formula & space group & system & theory & remark & result & observed \\
\hline
powellite (calcium molybdate) & - & - & QSGW & - & computed direct gap E$_{g}$,dir 6.413 eV & band gap 3.79 eV (tetragonal scheelite, powder, UV-vis diffuse reflectance) \\
LaNiO$_{2}$ & P4/mmm, tetragonal & -1.6% biaxial strain in the (001) plane & HSEsol & doubtful & E(ε) − E(0) 7.685 meV atom⁻¹; mean biaxial stress (tension positive) -6.778 GPa & - \\
CaReF6 & R-3 & -1% biaxial strain in the (11-20) plane & HSE06 hybrid DFT & without LO-TO splitting & ω$_{max}$(Γ) 672 cm⁻¹ & - \\
iron chromium sulfide & C2/m, monoclinic & -1.6% biaxial strain in the (001) plane & PBEsol+DMFT & - & maximum long-time d-shell magnetic moment in the paramagnetic phase 0.595 Bohr magnetons; maximum equal-time d-shell moment 2.050 Bohr magnetons; quasiparticle mass enhancement 1.639 & - \\